Simulation summary

## TiZrGe2Si2 (C2, monoclinic)
DFT-PBE results
density of states within about 0.2 eV of the Fermi level: 0.346 states/eV per atom

## SrAg2 (Imma), (110) surface, 4.1 Å film
AM05 results
remark: doubtful: it includes the strain energy of another functional's geometry
surface energy: 0.89 J/m²

## Al2CuNi (P4/mmm, tetragonal), (110) surface, 8.3 Å slab
DFT (LDA) results
surface energy: 1.60 J/m²

## ordered W0.75Mo0.25Si2 (P2/m, monoclinic), arsenic atom occupying a silicon lattice site (site 1 of 4), dopant: As, 6.25%
LAK results
density of states within about 0.4 eV of the Fermi level: 0.155 states/eV per atom

## YKS2 (R-3m, rhombohedral), (11-20) surface, 10.1 Å slab
HSE06@PBE results
ionization energy: 5.14 eV

## GaAlP2, (11-20) film, about 8 Å thick ({110} on the underlying cubic axes), with N for the outermost P
DFT-PBE results
calculated smallest direct gap: 0.193 eV

## Al2AgCo (P4mm, tetragonal), (110) surface, 6.8 Å slab
DFT-PBEsol results
work function: 4.62 eV

## baddeleyite-type TiO2 (P21/c), (001) surface, 10.0 Å film
DFT (LDA) results
ionization energy: 8.00 eV
experimental value: TiO2 (P42/mnm): ionisation energy 7.57 eV (single crystal, (001) face, UPS work function plus XPS valence-band edge)